compound	space group	case	functional	remark	result	measured
Y₃Au₃Bi₄	#160	-	r²SCAN+rVV10	-	magnetization M 0.0 Bohr magnetons per atom	-
TiW18O38	C2/m	-	r2SCAN meta-GGA	-	V/N 11 Å³ per atom	-
Bi₄Te₅S	#166	temperature: 300, bands: hse06, carriers: electrons, doping: 19	perturbation theory (r²SCAN)	-	AMSET input high-frequency relative permittivity 21.0	-
Cs₄KNiO₄	#14	temperature: 300	Boltzmann equation in r²SCAN+U	without scattering by spins	r2SCAN+U direction-averaged lattice thermal conductivity κL at 300 K 0.42 W/mK; lattice thermal conductivity along the least conductive direction at 300 K (BTE, r2SCAN+U) 0.30 W/mK; κL,max/κL,min at 300 K from the r²SCAN+U phonon BTE 1.80	-
TiMo₂ZnC₂	#194	-	r2SCAN meta-GGA	-	shear modulus 132 GPa; Young modulus 331 GPa	-
Nd₃Dy₃Pb₂C₂	#166	-	r2SCAN meta-GGA	4f moments left out	magnetization M 0.0 Bohr magnetons per atom	-
SiC	P-3m1	-	HSE06 hybrid DFT	-	theoretical band gap 1.2 eV	SiC (6H, P63mc): band gap = 3.0 eV (UV-Vis-NIR transmission)
AgGaI₄	#82	-	DFT-LDA	-	V/N 35 Å³ per atom	-
CaLaNb2O3N3	Pm	-	HSE06 hybrid DFT	-	V/N 13 Å³ per atom	-
CaB4O7	Pmn21	temperature: 300	HSE06 hybrid DFT	-	κL along c at 300 K (HSE06, phonon BTE) 9.90 W/mK	-
NaBi₃S₅	#15	-	a fit to the RPA's screening (on r²SCAN's bands)	-	screening parameter μ 1.17 Å⁻¹	-
MgBeSe2	I-42d	temperature: 300	HSE06 hybrid DFT	-	κL along c at 300 K (HSE06, phonon BTE) 17.34 W/mK	-
BaHg₂Zn₂S₅	#17	-	HSE06 hybrid DFT	-	theoretical band gap 2.0 eV	-
Be₂GeO₄	#62	(210)-oriented surface	r2SCAN meta-GGA	-	surface energy per unit area 0.8 J/m^2	-
zincblende zinc selenide	-	-	r²SCAN+rVV10	-	bulk elastic modulus 68 GPa	bulk modulus = 60 GPa (zincblende)
Li₃LuAt₆	#149	-	r²SCAN+rVV10	-	crystal density 6.96 g/cc; formation energy ΔEcp relative to the most competing phases 36 meV per atom	-